Crystal  Space group  System  experimental value  Functional  Remark  Highest phonon wavenumber at q = 0 (without LO–TO splitting) [cm⁻¹]
Al1 Cd1 Sb1 Se1  R3m  -3% equibiaxial strain in (0001)  -  CAM-B3LYP  without LO-TO splitting  357
Al1 Ga7 P8  R3m  -  -  DFT (PBEsol)  without LO-TO splitting  455
Ge1 Ni1 Zr2  P21/m  -  -  SevenNet-0 (machine-learned potential)  doubtful: it relaxed to a cell whose proportions differ from the given one's by over 8%; without LO-TO splitting  208
dhcp palladium  -  [11-20] axis strained by +1.6%, remaining dimensions unchanged  -  GFN1-xTB (tight binding)  without LO-TO splitting  184
CdIn2PbO6  R3  -  -  r2SCAN meta-GGA  without LO-TO splitting  596
Sb4O2S2TeSe  Cm  -1% uniaxial strain along [010]  -  rVV10  without LO-TO splitting  553
Ba2AuCu  R3m  -1.2% uniaxial strain along [1-100]  -  PET-OMAD-S (machine-learned potential)  without LO-TO splitting  151
Fe4 Ni1 Pt1  Cmmm  -  -  DFT (PBEsol)  without LO-TO splitting  298
Au2 F8 Mg1  C2/m  -  -  r2SCAN+D3(BJ)  without LO-TO splitting  615
vacancy-ordered double perovskite cesium hafnium bromide  -  -  -  DFT (PBEsol)  without LO-TO splitting  199
Be1 Hg2 Mg1 S4  I-42m  -  -  r2SCAN meta-GGA  without LO-TO splitting  478
K1 O2 Rb1  C2/c  [001] axis strained by +2.25%, remaining dimensions unchanged  -  DFT (PBEsol)  without LO-TO splitting  839
TiZnNi6  Cmmm  on the lattice of ZrTiNi6  -  SevenNet-0 (machine-learned potential)  without LO-TO splitting  228
Hg1 In4 Se1 Te2  P2/m  -  -  r2SCAN meta-GGA  without LO-TO splitting  120
Ga4 In1 P4 Sb1  R3m  under +4.5% shear between [11-20] and [1-100]  -  PET-MAD-S 1.6 (machine-learned potential)  without LO-TO splitting  381
SiS2 (silicon disulfide)  Ibam  at 6 GPa  SiS2 (bulk chain structure of edge-sharing tetrahedra, Ibam) at ambient pressure: highest zone-centre phonon = 630 cm⁻¹ (Raman)  rVV10  without LO-TO splitting  616
Ag1 Cu1 P1 S4  I-4  -1.5% equibiaxial strain in (001)  -  PET-OMAD-S (machine-learned potential)  without LO-TO splitting  514
Ag2 P1 Se4  I-42m  -  -  DFT (PBEsol)  doubtful: it relaxed to a cell whose proportions differ from the given one's by over 8%; without LO-TO splitting  415
NaGeP  R3m  -  -  N12  without LO-TO splitting  367
Sr2HgO3  R-3m  -  -  r2SCAN meta-GGA  without LO-TO splitting  669
Ca1 Mg3  Pm-3m  -  -  PET-OMat-S (machine-learned potential)  without LO-TO splitting  218
Fe1 Sc5 Se6  P-31m  -  -  DFT (PBEsol)  not the ground state; without LO-TO splitting  289
CsCl-type NiMn  -  +4.5% uniaxial strain parallel to [111]  -  HSE06 hybrid DFT  without LO-TO splitting  257
Hf1 Se4 Sn1  P2/m  -  -  vdW-DF2  without LO-TO splitting  195
In1 Pd7  I4/mmm  +1% uniaxial strain parallel to [100]  -  GFN1-xTB (tight binding)  without LO-TO splitting  186
C1 Si2 Sn5  P3m1  -  -  GFN1-xTB (tight binding)  without LO-TO splitting  811
C1 Ca1 F1 Li1 O3  P-6m2  -  -  DFT (PBEsol)  without LO-TO splitting  1440
SrWO4  P2/c  -  SrWO4 (I41/a): highest zone-centre phonon = 921 cm⁻¹ (room-temperature Raman scattering)  DFT (PBEsol)  without LO-TO splitting  889
Al2 Cu1 W1  I4/mmm  -  -  MACE-MPA-0 (machine-learned potential)  without LO-TO splitting  257
Cu2 Ge1 S2 Se1  Imm2  +1% equibiaxial strain in (001)  -  MACE-MPA-0 (machine-learned potential)  without LO-TO splitting  322
As3 Ga2 In4 P3  P3m1  -  -  DFT-LDA  doubtful: the smearing may have much effect on the result; without LO-TO splitting  360
Au3 F7 Si1  Cm  -  -  DFT (PBEsol)  without LO-TO splitting  802